First-principles data

crystal  space group  system  theory  remark  result  measured
Mg$_{2}$TaN$_{3}$  C2/c  -  HSE06  -  theoretical band-gap energy 2.66 eV  -
Mg$_{3}$RhGa$_{2}$  Immm  uniaxial strain ε = +2% along [100]  r2SCAN  -  longest Rh–neighbour distance in the first coordination sphere 2.738 angstrom  -
RbLiCl$_{2}$  P4/nmm  -  LDA  -  mean atomic volume 23.6 Å³/atom  -
PtGe$_{2}$  Pnnm  -  LDA  -  electronic DOS in a window of about ±0.4 eV centered on the Fermi energy 0.367 states/eV per atom  -
W$_{4}$Nb$_{3}$  I4/mmm  -  r2SCAN+SOC  -  mean atomic volume 16.7 Å³/atom  -
CuAgAl2C2O2Cl8  P1  +1.5% uniaxial strain along [010]  rVV10  -  lowest optical phonon frequency at Γ (imaginary shown as negative) 26.84 cm⁻¹  -
CuSn$_{2}$  Fm$\bar{3}$m  -  PBEsol  doubtful  electronic DOS in a window of about ±0.2 eV centered on the Fermi energy 0.498 states/eV per atom; average v$_{F}$ 10.75 10⁵ m/s  -
Li$_{5}$InO$_{4}$  P2/m  -  M06-2X  -  theoretical direct band gap 8.626 eV  -
VRh7  Fm-3m  -  PET-MAD-S 1.6 (machine-learned potential)  -  arithmetic mean of the Voigt and Reuss shear moduli 154.8 GPa; modulus of elasticity (Hill average) 387.2 GPa; C$_{11}$ 409.6 GPa; C$_{12}$ 183.2 GPa; C$_{44}$ 191.0 GPa; Hill-averaged Poisson ratio 0.251  -
Sc$_{2}$TiPd$_{3}$  P2/m  -  PBEsol+SOC  -  theoretical band-gap energy 0.00 eV  -
Na$_{8}$SF$_{6}$  R$\bar{3}$  with the lattice vectors of Ag$_{8}$SF$_{6}$  PET-MAD-S 1.6 (machine-learned potential)  without LO-TO splitting  highest optical phonon frequency at Γ 349 cm⁻¹  -
TiVSi2  Pmn21  -  PBEsol  -  E$_{form}$ -0.66 eV atom⁻¹  -
fluorite CeO$_{2}$  -  uniaxial strain ε = -1.5% along [001]  PET-OMat-S+D3(BJ) (machine-learned potential)  -  Tr(κ$_{L}$)/3 at 300 K 15.88 W/mK; phonon thermal conductivity κ$_{ph}$ in the plane normal to c at 300 K 15.09 W/mK; c-axis lattice thermal conductivity at 300 K 17.46 W/mK; average lattice thermal conductivity of the isotopically pure crystal at 300 K 15.91 W/mK  unstrained CeO2 (Fm-3m): thermal conductivity 12.1 W/(m K) (typical insulator ceramic), thermal conductivity 11.5 W/(m K) (ceramic, 310.9 K, bulk density 6.20 g/cm3), thermal conductivity 10.8 W/(m K) (300 K)
Ba$_{3}$Cd$_{3}$SbAs$_{2}$H$_{3}$  R3  with the lattice vectors of Ba$_{3}$Mg$_{3}$SbAs$_{2}$H$_{3}$  PBEsol  without LO-TO splitting  highest optical phonon frequency at Γ 1047 cm⁻¹  -
AgLaSn  P6$_{3}$/mmc  -  SevenNet-0 (machine-learned potential)  -  mean atomic volume 27.4 Å³/atom  -
rocksalt InN  -  (110) biaxial strain, ε = -0.8%  optB88-vdW  -  electronic DOS in a window of about ±0.2 eV centered on the Fermi energy 0.102 states/eV per atom; E$_{strained}$ − E$_{unstrained}$ 1.737 meV per atom; average in-plane normal stress (+ tensile, − compressive) -2.685 GPa  -